First-principles data

| Formula | Symmetry | System | Theory | Remark | Result | measured |
|---|---|---|---|---|---|---|
| ordered Hf₃Ta₀.₅Nb₀.₅C₄ | C2/m, #12 | -1.5% isotropic strain within the (001) plane | r²SCAN | doubtful | E(ε) − E(0) 10.80 meV/atom | - |
| CsCl-type RbI | Pm-3m, #221 | - | DFT-LDA | without LO-TO splitting | highest phonon wavenumber at q = 0 (without LO–TO splitting) 73 cm-1 | RbI (Fm-3m): highest zone-centre phonon 76 cm⁻¹ (film, far-infrared transmission) |